Calculated properties

1. alpha-quartz SiO2 in P3121, +2% biaxial strain in the (0001) plane: GW (G₀W₀@PBE) calculated minimum direct band gap 8.971 eV [lab value: unstrained SiO2 (P42/mnm): optical gap = 8.75 eV (single crystal, 290 K, optical absorption threshold)]
2. Mg7Ta in Fm-3m, +2% [001] uniaxial strain: GGA-PBE energy difference ΔE with respect to the unstrained lattice 0.959 meV atom⁻¹, uniaxial stress (tension positive) 0.794 GPa
3. AsGa6P5 in P3m1, under biaxial strain of +1% in the (0001) plane: GGA-PBE strain component in the direction normal to (0001) -0.341 %
4. ordered Cd0.5Zn0.5SnO3 in R3: RPBE effective mass of electrons 0.19 m0
5. PtSiZr in F-43m: r²SCAN Poisson's ratio (Voigt–Reuss–Hill average) 0.316, longitudinal sound speed in the polycrystalline material 5.312 km s⁻¹, speed of sound (shear waves, polycrystal) 2.754 km s⁻¹, Debye temperature (elastic) 344.0 K
6. rutile-type ZrO2 in P42/mnm, +2.4% biaxial strain in the (100) plane, other dimensions held: r²SCAN energy difference ΔE with respect to the unstrained lattice 21.89 meV atom⁻¹, mean biaxial stress (tension positive) 11.18 GPa
7. ordered In0.75Ga0.25Te0.5S0.5 in P3m1: optB88-vdW (remark: doubtful: the gap is so narrow that the bands may be inverted) directional harmonic mean hole mass ⟨1/m_h*⟩⁻¹ 0.171 m0
8. CdHgSe2 in P-4m2, +1% biaxial strain in the (001) plane, other dimensions held: WC (remark: without LO-TO splitting) highest optical phonon frequency at Γ 180 cm-1
9. CuAu-I ordered In0.5Ga0.5As in P-4m2: GGA-PBEsol V/N 25.4 Å3/atom
10. ordered Ga0.8Al0.2P0.2As0.8 in I-4m2: PBE0 calculated bandgap energy 2.35 eV
11. YGaAl6N8 in C2/m: GGA-PBE effective mass of electrons 0.51 m0
12. WTiMo2Te8 in Cm, +0.5% biaxial strain in the (100) plane: rev-vdW-DF2 D(E) averaged from about 0.4 eV below to about 0.4 eV above E_F 0.435 states/eV per atom, energy difference ΔE with respect to the unstrained lattice 0.409 meV atom⁻¹, mean biaxial stress (tension positive) 0.596 GPa